How well do first-principles methods describe Cu3Mo2O8(OH)2 (P-1)?

Volume: calculated: r2SCAN+U 12.23 Å³/atom; r²SCAN 12.19 Å³/atom | expt.: 12.19 Å³/atom (296 K, diffraction)